AgZnSbO4 [I-4] by SevenNet-0 (machine-learned potential) => lowest optical-branch frequency at the BZ center (negative for an imaginary mode) 51.22 cm-1
Ta4Mo3 [I4/mmm] by EAM (force field) => lowest optical-branch frequency at the BZ center (negative for an imaginary mode) 67.98 cm-1
Sc4PdNi3 [R-3m] by MACE-MPA-0 (machine-learned potential) => lowest optical-branch frequency at the BZ center (negative for an imaginary mode) 80.17 cm-1
AgIn3As2S2 [P-4m2] by BEEF-vdW => lowest optical-branch frequency at the BZ center (negative for an imaginary mode) 34.73 cm-1
FePt6Ag [P4/mmm] by MACE-MPA-0 (machine-learned potential) => lowest optical-branch frequency at the BZ center (negative for an imaginary mode) 78.59 cm-1
CaLiAs [P-6m2] by LDA => lowest optical-branch frequency at the BZ center (negative for an imaginary mode) 109.6 cm-1
MgGa2SnN4 [Pmm2] by PBEsol => lowest optical-branch frequency at the BZ center (negative for an imaginary mode) -221.8 cm-1
SrYMg4Ir2 [Amm2] by MACE-MPA-0 (machine-learned potential) => lowest optical-branch frequency at the BZ center (negative for an imaginary mode) 56.49 cm-1
barium tetragermanate (BaGe4O9) [P321], biaxially strained by -0.8% in the (11-20) plane by PBEsol => lowest optical-branch frequency at the BZ center (negative for an imaginary mode) 49.48 cm-1, one-third of the trace of the high-frequency dielectric tensor 3.546, direction-averaged n(0) 1.883 [experiment: unstrained BaGe4O9 (P321): refractive index = 1.783 (at 589 nm, along c, polarizing microscope)]
α-niobium dioxide [I41/a], (001) biaxial strain, ε_∥ = +1%, ε_⊥ = 0 by MACE-MPA-0 (machine-learned potential) => lowest optical-branch frequency at the BZ center (negative for an imaginary mode) 68.17 cm-1
Au3PSe4 [I-42m] by PBEsol => lowest optical-branch frequency at the BZ center (negative for an imaginary mode) -25.20 cm-1
CuZrP2 [P4/nmm] by PET-OMat-S (machine-learned potential) => lowest optical-branch frequency at the BZ center (negative for an imaginary mode) 99.08 cm-1